Computed values

formula; space group; system; measured; theory; remark; result
WMo2CoB3; Cmcm; -; -; PBE; -; largest spin moment on one atom 0.000 μB
V2HgP4O14; P-1; (010) biaxial strain, ε = -1%; -; PBE; -; largest spin moment on one atom 1.409 μB
PdFe3Li3O8; R-3m; (0001) biaxial strain, ε = +1.6%; -; r²SCAN; -; "largest spin moment on one atom 4.120 μB; energy relative to the unstrained cell 4.789 meV/atom; mean in-plane stress, positive in tension 5.116 GPa"
VTi2HfO8; Pmmm; [010]–[001] shear strain: +5.4%; -; HSE06; -; largest spin moment on one atom 0.863 μB
FeBiLaScO6; R3; (0001) biaxial strain, ε = +1.6%; -; PBE; -; largest spin moment on one atom 4.125 μB
HgFe2N2O8; Fddd; -; -; PBE+U; -; largest spin moment on one atom 3.740 μB
VTiHf2O8; C2/m; (001) biaxial strain, ε = -1.6%; -; PBEsol; -; "largest spin moment on one atom 0.947 μB; energy relative to the unstrained cell 5.555 meV/atom; mean in-plane stress, positive in tension -4.575 GPa"
BiFe2AgO4; P4/nmm; -; -; PBE+U; -; largest spin moment on one atom 3.720 μB
MnCdS2; Cm; under uniaxial strain of +2.4% in the [100] direction; -; PBEsol; -; "largest spin moment on one atom 4.272 μB; energy relative to the unstrained cell 1.886 meV/atom; uniaxial stress, positive in tension 1.158 GPa"
MoVO5; -; atomically thin sheet, +2% in-plane uniaxial strain perpendicular to the shortest lattice vector; -; r²SCAN; doubtful; largest spin moment on one atom 0.628 μB
Fe2BaP2O8; P-1; under uniaxial strain of +1.6% in the [010] direction; unstrained Fe2BaP2O8 (R-3): ordered moment 5 μB (for Fe, powder neutron diffraction); r²SCAN; -; "largest spin moment on one atom 3.645 μB; energy relative to the unstrained cell 0.476 meV/atom; uniaxial stress, positive in tension -1.334 GPa"
NiNa2SiO4; Pc; -; -; r²SCAN; -; largest spin moment on one atom 1.690 μB
IrCuF8; Imm2; -; -; PBEsol; -; largest spin moment on one atom 1.231 μB
FeCrO3; R3c; +2% biaxial strain parallel to (0001), zero out-of-plane strain; -; LDA+U; -; largest spin moment on one atom 4.125 μB
alpha-Fe2O3; R-3c; -; ordered moment 5 μB (α, corundum, for Fe); rSCAN; doubtful: the run may have ended in a false, metastable or unconverged electronic or spin state; largest spin moment on one atom 3.989 μB
VCrOF5; P1; -; -; r²SCAN; -; largest spin moment on one atom 2.830 μB
VCoCa2O6; Cm; -; -; r²SCAN; -; largest spin moment on one atom 0.000 μB
Cr2MnO4; I4_1md; -; -; PBEsol; -; largest spin moment on one atom 4.198 μB
TiCoP; Pnma; -; -; PBE; -; largest spin moment on one atom 0.000 μB
Hg2CuTi-type CoTi2Si; -; (001) biaxial strain, ε = +2%; -; LDA; -; "largest spin moment on one atom 1.220 μB; energy relative to the unstrained cell 7.929 meV/atom; mean in-plane stress, positive in tension 4.884 GPa"
ZnMnO2; Pmc2_1; -; -; optB88-vdW; -; largest spin moment on one atom 4.523 μB
MnP-type FeP; Pnma; -; ordered moment 0.46 μB (for Fe, 4.2 K, Fe I site); WC; -; largest spin moment on one atom 0.540 μB
MnCd4Se5; R3m; at 4 GPa; -; PBEsol; -; largest spin moment on one atom 4.235 μB
Mn2MgO4; Fddd; -; -; PBE; -; largest spin moment on one atom 3.536 μB